Calculated properties

| compound | symmetry | system | theory | remark | formation energy per atom [eV per atom] | experiment |
|---|---|---|---|---|---|---|
| orthorhombic BrCl$_5$Cs$_2$Pb$_2$ | Cmmm | - | PET-OMat-S (machine-learned potential) | - | -1.66 | - |
| TiVO4 | I-4m2 | started as F222 | PBEsol | - | -2.74 | - |
| tetragonal C$_2$NbTa | P4/mmm | - | PBE | - | -0.65 | - |
| trigonal AlN$_3$ScY | P3m1 | - | PBE | - | -1.47 | - |
| LiMgNdHg | F-43m | - | PET-OMat-S (machine-learned potential) | not the ground state | -0.25 | - |
| orthorhombic In$_2$NTe | Ama2 | - | LDA | - | 0.24 | - |
| rhombohedral Al$_2$BaO$_6$Zr | R32 | - | SevenNet-0+D3(BJ) (machine-learned potential) | - | -2.99 | - |
| orthorhombic AgI$_4$La | Pmc2$_1$ | - | vdW-DF-cx | doubtful: it includes the strain energy of another functional's geometry | -1.39 | - |
| trigonal CdMg$_3$O$_6$Zn$_2$ | P3m1 | - | r2SCAN | - | -2.18 | - |
| tetragonal N$_2$TiW | P4/mmm | - | revTPSS | doubtful: it includes the strain energy of another functional's geometry | -0.82 | - |
| ZrSSe | I212121 | - | LDA | doubtful: it relaxed to a cell whose proportions differ from the given one's by over 8% | -1.15 | - |
| trigonal Pb$_6$S$_5$Se | P$\bar{3}$m1 | - | PBE | doubtful: it includes the strain energy of another functional's geometry | -0.56 | - |
| tetragonal BaO$_9$Sn$_3$Sr$_2$ | P4/mmm | - | SevenNet-0 (machine-learned potential) | - | -2.22 | - |
| trigonal PtTe$_4$W | P$\bar{3}$m1 | - | PBE | doubtful: it includes the strain energy of another functional's geometry | -0.04 | - |
| orthorhombic perovskite NbO$_3$Rb | - | - | PBEsol | - | -2.58 | - |
| hexagonal Fe$_3$Mn | P$\bar{6}$m2 | - | LDA | - | -0.17 | - |
| orthorhombic Si$_4$TaVZr$_2$ | Pmmm | - | PET-OMAD-S (machine-learned potential) | - | -0.43 | - |
| monoclinic O$_6$SnSr$_2$Zr | C2/m | - | PBE | - | -2.78 | - |
| trigonal Co$_9$Ta$_2$Ti | P$\bar{3}$m1 | - | rSCAN | doubtful: it includes the strain energy of another functional's geometry | -0.09 | - |
| orthorhombic MoN$_2$Ti$_3$ | Imm2 | - | r2SCAN | doubtful: it includes the strain energy of another functional's geometry | -1.18 | - |
| tetragonal NaO$_3$Sb | P4/mbm | - | r2SCAN | - | -1.78 | - |
| monoclinic PtS$_4$Zr | C2/m | - | LDA | doubtful: it includes the strain energy of another functional's geometry | -1.12 | - |
| rhombohedral CaHfO$_2$ | R3m | - | PBEsol | - | -2.61 | - |
| D022 Al$_3$V | I4/mmm | - | PBEsol | - | -0.29 | formation enthalpy -111 kJ/mol (at 298 K, by calorimetry) |
| B2 MgPd | - | - | r²SCAN+SOC | doubtful: it includes the strain energy of another functional's geometry | -0.73 | - |
| trigonal C$_3$HfWZr | P3m1 | - | revPBE | doubtful: it includes the strain energy of another functional's geometry | -0.63 | - |
| orthorhombic MgO$_3$Sn$_2$ | Cmc2$_1$ | - | PBEsol | - | -1.67 | - |
| Pb3ZrHf2O9 | Pmm2 | - | SevenNet-l3i5 (machine-learned potential) | - | -2.52 | - |
| orthorhombic B$_6$Cr$_2$Y | Immm | - | LDA | doubtful: it includes the strain energy of another functional's geometry | -0.62 | - |
| orthorhombic HfN$_3$Zr$_2$ | Immm | - | PET-OMat-S (machine-learned potential) | - | -1.82 | - |
| hexagonal SiSn | P6$_3$mc | - | PBE | - | 0.16 | - |
| orthorhombic C$_5$HfTa$_2$W$_2$ | Imm2 | - | TPSS | doubtful: it includes the strain energy of another functional's geometry | -0.45 | - |